Calculated properties

Formula & Symmetry & Theory & Remark & Result & observed \\
\hline
Fe2SbO6 & P21 & r²SCAN & - & maximum local magnetic moment 3.84 Bohr magnetons; net magnetization 0.00 T; lowest energy among non-FM spin configurations, referenced to FM -112 meV per magnetic atom & - \\
monoclinic V2O2N & C2/c & r²SCAN & - & maximum local magnetic moment 1.19 Bohr magnetons; net magnetization 0.71 T; magnitude of the spin polarisation P at the Fermi energy 100 %; lowest energy among non-FM spin configurations, referenced to FM 24 meV per magnetic atom & - \\
tetragonal ThFe2B2 & I4/mmm & r²SCAN & - & maximum local magnetic moment 1.58 Bohr magnetons; net magnetization 0.00 T; magnitude of the spin polarisation P at the Fermi energy 0.0 %; lowest energy among non-FM spin configurations, referenced to FM -16.6 meV per magnetic atom & - \\
cubic Rb2IrCl6 & Fm-3m & r²SCAN+rVV10 & - & maximum local magnetic moment 0.52 Bohr magnetons; net magnetization 0.05 T; magnitude of the spin polarisation P at the Fermi energy 100 %; lowest energy among non-FM spin configurations, referenced to FM 29 meV per magnetic atom & - \\
orthorhombic V3Cr2OsSi2 & Pmm2 & r²SCAN & - & maximum local magnetic moment 1.52 Bohr magnetons; net magnetization 0.00 T; magnitude of the spin polarisation P at the Fermi energy 0.0 %; lowest energy among non-FM spin configurations, referenced to FM -43 meV per magnetic atom & - \\
rhombohedral MnPtF6 & R-3 & r²SCAN+U & - & maximum local magnetic moment 4.20 Bohr magnetons; net magnetization 0.00 T; lowest energy among non-FM spin configurations, referenced to FM -6 meV per magnetic atom & - \\
TlNiCl3 & R-3m & r²SCAN+U+rVV10 & - & maximum local magnetic moment 1.66 Bohr magnetons; net magnetization 0.00 T; lowest energy among non-FM spin configurations, referenced to FM -53 meV per magnetic atom & - \\
orthorhombic Tl7Fe2F11 & Amm2 & r²SCAN+U & - & maximum local magnetic moment 3.44 Bohr magnetons; net magnetization 0.00 T & - \\
triclinic Rb3Na2Gd5O10 & P-1 & r²SCAN & the magnetic order is undecided & maximum local magnetic moment 6.86 Bohr magnetons; net magnetization 0.24 T; lowest energy among non-FM spin configurations, referenced to FM -4 meV per magnetic atom & - \\
rhombohedral LiMnF4 & R3 & r²SCAN+U & the magnetic order is undecided & maximum local magnetic moment 3.24 Bohr magnetons; net magnetization 0.00 T; lowest energy among non-FM spin configurations, referenced to FM 0.0 meV per magnetic atom & - \\
rhombohedral RbVTe2 & R-3m & PBE & - & maximum local magnetic moment 2.09 Bohr magnetons; net magnetization 0.19 T; magnitude of the spin polarisation P at the Fermi energy 100 %; lowest energy among non-FM spin configurations, referenced to FM 1 meV per magnetic atom & - \\
cubic Au2MnSn & Fm-3m & PBE & - & maximum local magnetic moment 4.06 Bohr magnetons; net magnetization 0.64 T; magnitude of the spin polarisation P at the Fermi energy 43 %; lowest energy among non-FM spin configurations, referenced to FM 58 meV per magnetic atom & - \\
monoclinic Cu2Sc3F15 & P2/m & r²SCAN & - & maximum local magnetic moment 1.19 Bohr magnetons; net magnetization 0.00 T; lowest energy among non-FM spin configurations, referenced to FM -170 meV per magnetic atom & - \\
monoclinic MnGa3O6 & C2/m & r²SCAN & - & maximum local magnetic moment 3.19 Bohr magnetons; net magnetization 0.00 T; lowest energy among non-FM spin configurations, referenced to FM -49 meV per magnetic atom & - \\
orthorhombic VO & Amm2 & r²SCAN+U+rVV10 & - & maximum local magnetic moment 2.12 Bohr magnetons; net magnetization 0.00 T; lowest energy among non-FM spin configurations, referenced to FM -443 meV per magnetic atom & - \\
orthorhombic Cs2CoO3 & Cmcm & r²SCAN+U & - & maximum local magnetic moment 2.85 Bohr magnetons; net magnetization 0.00 T; lowest energy among non-FM spin configurations, referenced to FM -295.7 meV per magnetic atom & - \\
tetragonal NpF4 & I422 & r²SCAN & - & maximum local magnetic moment 2.64 Bohr magnetons; net magnetization 0.51 T; lowest energy among non-FM spin configurations, referenced to FM 3.7 meV per magnetic atom & - \\
tetragonal Ba2MnNbO6 & I4/mmm & r²SCAN+U+rVV10 & - & maximum local magnetic moment 3.32 Bohr magnetons; net magnetization 0.00 T; lowest energy among non-FM spin configurations, referenced to FM -9.8 meV per magnetic atom & - \\
tetragonal UIrCP & P4/nmm & r²SCAN & - & maximum local magnetic moment 0.85 Bohr magnetons; net magnetization 0.00 T; magnitude of the spin polarisation P at the Fermi energy 0.0 %; lowest energy among non-FM spin configurations, referenced to FM -6 meV per magnetic atom & - \\
Co2P-type MnFeP & - & PBE & - & maximum local magnetic moment 2.44 Bohr magnetons; net magnetization 0.83 T; magnitude of the spin polarisation P at the Fermi energy 2 %; lowest energy among non-FM spin configurations, referenced to FM 16 meV per magnetic atom & ordered moment = 2.6 μB (for Mn) \\
rhombohedral La2MgMnO6 & R-3 & r²SCAN+U & - & maximum local magnetic moment 2.57 Bohr magnetons; net magnetization 0.00 T; lowest energy among non-FM spin configurations, referenced to FM -3 meV per magnetic atom & - \\
orthorhombic NaLiV2O4 & Amm2 & r²SCAN+U & - & maximum local magnetic moment 1.49 Bohr magnetons; net magnetization 0.00 T; lowest energy among non-FM spin configurations, referenced to FM -51.6 meV per magnetic atom & - \\
orthorhombic NaLiCoF4 & Cmcm & PBE & - & maximum local magnetic moment 2.51 Bohr magnetons; net magnetization 0.00 T; lowest energy among non-FM spin configurations, referenced to FM -1 meV per magnetic atom & - \\
triclinic Mg2NiMn3O8 & P-1 & r²SCAN & - & maximum local magnetic moment 3.23 Bohr magnetons; net magnetization 0.08 T; lowest energy among non-FM spin configurations, referenced to FM -54 meV per magnetic atom & - \\